First-principles data

Compound; Symmetry; System; Theory; Mean atomic volume [Å3/atom]; expt.
FeGa3; P4_2/mnm; biaxially strained by -1.2% in the (001) plane; r²SCAN; 15.3; unstrained FeGa3 (P42/mnm): volume = 16.07 Å³/atom (diffraction)
RhPtP2F2; P3m1; under 1.5 GPa pressure; rev-vdW-DF2; 15.6; -
MnFeGe4; I422; -; SevenNet-l3i5 (machine-learned potential); 14.6; -
thortveitite-type Cd2As2O7; -; biaxially strained by -0.75% in the (001) plane; PET-MAD-S 1.6 (machine-learned potential); 13.7; unstrained Cd2As2O7 (C2/m): volume = 13.55 Å³/atom (293 K, diffraction)
1T-NbTe2; P-3m1; biaxially strained by -1.5% in the (0001) plane; PBE+D3(BJ); 24.7; unstrained NbTe2 (C2/m): volume = 26.20 Å³/atom (diffraction)
Ni3PdGeSi3; Pm; -; PET-OMat-S (machine-learned potential); 13.3; -
Pb4Mg4S7Se; Cm; -; PBEsol; 26.9; -
Hg6STe5; P-4m2; -; PBEsol; 33.1; -
hexagonal close-packed Ni; -; uniaxial [1-100] strain of +1.6%; r²SCAN; 10.6; unstrained Ni (Fm-3m): volume = 10.94 Å³/atom (293 K, diffraction)
Cd3HgTe4; Cm; biaxially strained by +2% in the (100) plane; MACE-MPA-0 (machine-learned potential); 37.8; -
Co3Ni5B4; Amm2; biaxially strained by -2% in the (001) plane; PBE; 8.5; -
rock-salt HfN; Fm-3m; -; MACE-MPA-0 (machine-learned potential); 11.6; volume = 11.53 Å³/atom (diffraction)
Mn2IrCoGe2; P-6m2; -; PBEsol; 12.8; -
TaWN2; Pmm2; biaxially strained by +1% in the (010) plane; PBE; 10.8; -
Ga4Se3S; P3m1; uniaxial [1-100] strain of +1%; PBE+D3(BJ); 23.9; -
Hf3CN2; P-3m1; +1% uniaxial strain along [0001]; PET-OMat-S (machine-learned potential); 12.0; -
Ba2CdGeO5; Pmm2; -; PBE; 17.5; -
Ge5Si3; P3m1; uniaxial [11-20] strain of -2.4%; PBEsol; 21.5; -
Ti2NbMoS8; C2/m; -; PBEsol; 18.0; -
TaNbC; P3m1; P3m1 order with 50% unlike pairs; PBE; 14.0; -
rutile SnO2; P42/mnm; +0.75% uniaxial strain along [100]; PBE; 12.9; unstrained SnO2 (P42/mnm): volume = 11.91 Å³/atom (diffraction)
Na2CO3; C2/m; -; PBE; 12.0; volume = 11.52 Å³/atom (diffraction)
SnGe3Si2N8; Pm; biaxially strained by +1.2% in the (001) plane; SevenNet-l3i5 (machine-learned potential); 12.8; -
Al2B3Sb5; R3m; -; r²SCAN; 22.5; -
SiGe; P3m1; under 2 GPa pressure; PBE; 21.5; -
Zr2VWMn4; R-3m; -; PET-OMat-S (machine-learned potential); 14.3; -
Ge3SiO8; R-3; -2% biaxial strain in the (10-10) plane; r²SCAN; 8.1; -
orthorhombic Ba2SiO4; Pnma; -; rigid-ion Morse (force field); 16.5; volume = 15.84 Å³/atom (diffraction)
Rb5AgTe3; P-62m; -; PBEsol; 47.3; -
LuTaO4; I-4m2; -; MACE-MPA-0+D3(BJ) (machine-learned potential); 14.3; LuTaO4 (P2/c): volume = 11.92 Å³/atom (diffraction)
hcp Sc; P63/mmc; at 1.5 GPa; revPBE; 24.6; Sc (P63/mmc) at ambient pressure: volume = 25.00 Å³/atom (diffraction)
SmNiCu4Al7; Imm2; -; PBE; 15.0; -